Computed values

formula  space group  case  expt.  functional  remark  result
orthorhombic SiSe2  Ibam  -  -  PBEsol+D3(BJ)  -  direction-averaged hole mass mh (harmonic mean) 1.282 m_0
PtNi3Ge2Si2  Pm  +1.2% (100) biaxial strain  -  GGA-PBEsol  -  DOS near EF (about ±0.2 eV) 0.317 states/eV per atom; strain energy per atom 2.697 meV atom⁻¹; half-trace of the in-plane stress tensor (compression negative) 2.667 GPa
MgZn3S3Se  R3m  under uniaxial strain of +1.5% in the [1-100] direction  -  GGA-PBEsol  -  atomic volume 20.9 Å³ per atom
ordered Sn0.5Ge0.5  P6_3mc  under uniaxial strain of +1.2% in the [0001] direction  -  MACE-MPA-0 (machine-learned potential)  -  lowest ω_opt(Γ) (< 0 if imaginary) 47.56 cm⁻¹
Hf3CN2  P6_322  +2.4% (0001) biaxial strain  -  r2SCAN meta-GGA  -  computed energy band gap 0.00 eV
Hg3S2Se  R3  -  -  r2SCAN meta-GGA  -  calculated density 7.547 g/cm^3; mean nearest-neighbour (NN) spacing 2.585 Å; lattice parameter a 7.374 Å; cell length c 20.88 Å; ⟨dNN⟩ (Hg site, 4-fold coordination) 2.610 Å
LiScO2  P4_12_12  -  -  GGA-PBEsol  -  conduction-band effective mass 0.61 m_0
L10 NiFe  P4/mmm  -  Fe0.5Ni0.5 (alloy, Fm-3m): saturation moment per atom 1.65 μB (magnetisation)  GGA-PBE  -  magnetic moment per atom 1.59 μB per atom
In2GaP3  I-4m2  -  -  r2SCAN meta-GGA  doubtful: it includes the strain energy of another functional's geometry  formation energy per atom -0.39 eV/atom
hexagonal GaP  -  +3% (11-20) biaxial strain  unstrained GaP (zinc blende, F-43m): highest zone-centre phonon 367 cm⁻¹ (Raman spectroscopy)  GFN1-xTB (tight binding)  without LO-TO splitting  maximum zone-center phonon frequency (no LO-TO splitting) 294 cm⁻¹
Sr2MgB2O6  C2/m  +0.75% (010) biaxial strain  unstrained Sr2MgB2O6 (C2/m): volume 11.35 Å³/atom (113 K, diffraction)  GGA-PBE  -  atomic volume 11.8 Å³ per atom
W6Mo  R-3  +4.5% (0001) biaxial strain, out-of-plane dimension fixed  -  r2SCAN meta-GGA  -  mean nearest-neighbour (NN) spacing 2.742 Å; min. W–1NN distance 2.742 Å; maximum first-shell bond length around tungsten 2.862 Å
Y3TaO7  Cmcm  at 4 GPa  -  HSE06@PBE  -  computed Eg (direct) 5.438 eV
BaHgO2  R-3m  -  -  HSE06 hybrid DFT  -  computed Eg (direct) 3.929 eV
TlVO3  Pbcm  -  -  GGA-PBEsol  without LO-TO splitting  maximum zone-center phonon frequency (no LO-TO splitting) 958 cm⁻¹
HfZr2GeO8  Amm2  -  -  GGA-PBEsol  -  calculated density 7.195 g/cm^3; mean nearest-neighbour (NN) spacing 1.962 Å; lattice parameter a 3.580 Å; unit cell dimension b 6.862 Å; cell length c 10.55 Å; ⟨dNN⟩ (Ge site, 4-fold coordination) 1.905 Å
InAlAsSb  Pm  -  -  GGA-PBEsol  -  computed energy band gap 0.00 eV
ordered In0.5Al0.5N  P3m1  under uniaxial strain of +1% in the [0001] direction  In0.5Al0.5N (alloy, wurtzite, P63mc): optical gap 2.56 eV (film, sputtered on sapphire, degenerate n-type 10^20-10^21 cm-3, Burstein-Moss shifted)  GW (G0W0 from PBE)  -  computed energy band gap 1.68 eV
marcasite FeS2  Pnnm  -  -  GW (G0W0 from PBE)  -  computed Eg (direct) 1.272 eV
CdHg2Te3  C222  -  -  DFT-LDA  -  lattice parameter a 6.446 Å; unit cell dimension b 19.33 Å; cell length c 6.444 Å; calculated density 7.416 g/cm^3; mean nearest-neighbour (NN) spacing 2.787 Å
hexagonal Lu2O3  -  +0.75% (0001) biaxial strain  -  PBE+D3  -  strain energy per atom 1.273 meV atom⁻¹; half-trace of the in-plane stress tensor (compression negative) 2.100 GPa
ordered Sn0.25Ge0.75  P6_3mc  -1% (0001) biaxial strain  -  r2SCAN meta-GGA  without LO-TO splitting  maximum zone-center phonon frequency (no LO-TO splitting) 271 cm⁻¹
Ta3WMo3  R3m  -  -  PET-OMat-S (machine-learned potential)  -  C44 94.64 GPa; Poisson's ratio from the Hill-averaged bulk and shear moduli 0.342; speed of sound (longitudinal, polycrystalline) 4.895 km s⁻¹; speed of sound (shear waves, polycrystal) 2.400 km s⁻¹; Debye temperature derived from elastic moduli 313.6 K
InTe  P6_3/mmc  -2.4% (0001) biaxial strain  -  PBE+D3(BJ)  -  strain component in the direction normal to (0001) 1.361 %
fluorite-type SiO2  -  -  -  r2SCAN meta-GGA  -  relative total energy (C2/c phase taken as zero) 1336 meV atom⁻¹
MgGeSn4O6  P4mm  at 3 GPa  -  HSE06@PBE  -  computed Eg (direct) 1.660 eV
Pb3HfTi2O9  Cmmm  at 8 GPa  -  GGA-PBEsol  -  atomic volume 12.2 Å³ per atom
ordered Sc0.5In0.5N  R-3m  -  -  PBE+D2  -  ⟨ε∞⟩ 9.231
BaMn2As2  I4/mmm  -  -  r2SCAN meta-GGA  -  computed Eg (direct) 0.500 eV
Ga2AlN3  P-3m1  -  -  GGA-PBE  -  bulk modulus 224 GPa
CaCdF4  P4/mmm  -  -  MS2  -  direction-averaged hole mass mh (harmonic mean) 2.027 m_0
Si3GeN4SeO  P1  P1 ordering, 42% unlike pairs  -  r2SCAN meta-GGA  doubtful: it includes the strain energy of another functional's geometry  energy measured from that of the P1 ordering with an unlike-pair fraction of 46% 34.33 meV atom⁻¹